| Formula | Space group | System | measured | Theory | Result |
|---|---|---|---|---|---|
| Na3LiLaBr5 | R3m | - | - | HSEsol | volume per atom 25 Å3/atom |
| CsLu2BiO6 | C2/m | - | - | HSE06 | computed smallest direct gap 3.65 eV |
| Li2CuO2 | P2_1/c | - | Li2CuO2 (Immm): volume 9.80 Å³/atom (diffraction) | r2SCAN+rVV10 | volume per atom 9 Å3/atom |
| KBe2(BO3)F2 | R-3c | - | KBe2(BO3)F2 (R32): optical gap 8.43 eV (UV absorption edge) | HSE06 | computed smallest direct gap 8.13 eV |
| YMg2Pd3 | P-3m1 | - | - | r2SCAN | magnetic moment 0.0 μB per atom |
| Rb2ScCrF6 | Fm-3m | - | - | r2SCAN+U | crystallographic density D_x 3.85 g/cc |
| CsCd4Sb3 | R-3m | - | - | r2SCAN+rVV10 | bulk modulus 33 GPa |
| TlLaO2 | P-3m1 | - | - | r2SCAN+rVV10 | magnetic moment 0.0 μB per atom |
| Li5ON | P6_3/mmc | - | - | HSE06 | computed smallest direct gap 3.75 eV |
| RbU2O6 | P4/nmm | share: 10 | - | HSE06 with 10% exact exchange | HSE06 bandgap (10% HF exchange) 1.05 eV |
| Ba3SrTa2O9 | P321 | - | Ba3SrTa2O9 (P63/mmc): volume 16.34 Å³/atom (diffraction) | r2SCAN | volume per atom 16 Å3/atom |
| Pt2CuZn | P4/mmm | - | - | r2SCAN | ΔE_f -0.4 eV per atom |